Computed values

HSE12s gives the (100) surface of SrZn2Ge2 (P4/nmm) (8.7 Å film) a calculated band gap of 0.0 eV. In the lab, bulk SrZn2Ge2 (I4/mmm) shows a band gap of 0 eV (metallic, no gap).

HISS gives the (010) surface of LiSnBr3 (P21/m) (8.6 Å film) a calculated band gap of 4.2 eV.

LDA gives the Cu$_{2}$Sn$_{3}$ (0001) surface (R$\bar{3}$c, no. 167) (10.5 Å thin film) a calculated band gap of 0.0 eV.

LDA predicts that Ti$_{4}$PbSn (Amm2, no. 38) has a calculated band gap of 0.0 eV.

HISS gives a slab model of the (10$\bar{1}$1) surface of RuRh (thickness ≈ 9 Å, indexed as {20-21} in the underlying hexagonal cell) a calculated band gap of 0.0 eV.

HSE12s gives Fe$_{3}$Pt$_{2}$Ni (C2/m, no. 12) a calculated band gap of 0.0 eV.

r2SCAN+D3(BJ)-ATM predicts that MgSc$_{5}$Se$_{6}$ (C2/m, no. 12) has a calculated band gap of 0.0 eV.

r2SCAN predicts that the CoCuAl (1 0 0) surface (P2$_{1}$/m, no. 11) (15.4 Å thin film) has a calculated band gap of 0.0 eV.

HSE06 predicts that the Hf$_{2}$VC$_{3}$ (1 1 0) surface (I4/mmm, no. 139) (4.5 Å thin film) has a calculated band gap of 0.0 eV.

HSE06 gives the SrGaP (0 0 1) surface (Pnma, no. 62) (8.7 Å thin film) a calculated band gap of 0.0 eV.

HSE12s gives the Cu$_{5}$Si (10$\bar{1}$0) surface (P$\bar{6}$2m, no. 189) (15.2 Å thin film) a calculated band gap of 0.0 eV.

M06-2X predicts that In4AlP3As2 (I-4m2) has a calculated band gap of 3.7 eV.

HISS gives the KPbP (11$\bar{2}$0) surface (P6$_{3}$mc, no. 186) (4.1 Å thin film) a calculated band gap of 1.6 eV.

LAK gives Li$_{2}$HfTiRh$_{2}$Pb$_{2}$ (P$\bar{4}$m2, no. 115) a calculated band gap of 1.1 eV.

GW (G₀W₀@r2SCAN) predicts that an atomically thin sheet of SnZnTe$_{2}$ (P6$_{3}$mc, no. 186) (number of layers: 1) has a calculated band gap of 2.1 eV.

PBEsol+DMFT gives the IrNi$_{5}$ (10$\bar{1}$0) surface (P$\bar{6}$2m, no. 189) (11.3 Å thin film) a calculated band gap of 0.0 eV.

v2-sregTM predicts that TaBSe (R-3m) has a calculated band gap of 0.0 eV.

GAM gives an atomically thin sheet of MnPSe$_{4}$ (C2/m, no. 12) (number of layers: 1) a calculated band gap of 0.0 eV.

HSEsol gives the (10-10) surface of HfMoSi (P-62m) (12.1 Å film) a calculated band gap of 0.0 eV.

r2SCAN+rVV10 gives the (100) surface plane of BaPdGeSi₂ (I4mm, tetragonal) (8.8 Å film) a calculated band gap of 0.0 eV.

r2SCAN gives CaBe2Ge2-type CeNi$_{2}$As$_{2}$ a calculated band gap of 0.0 eV.

r2SCAN+SOC predicts that the SrCa$_{2}$Au (1 1 0) surface (P4mm, no. 99) (8.0 Å thin film) has a calculated band gap of 0.0 eV.

r2SCAN gives the (110) surface of Hf2Zr2NbN5 (I4mm) (6.7 Å film) a calculated band gap of 0.0 eV.

HSEsol+SOC gives the (110) surface of GeSi3 (I-42d) (11.6 Å film, hydrogen-capped) a calculated band gap of 1.5 eV.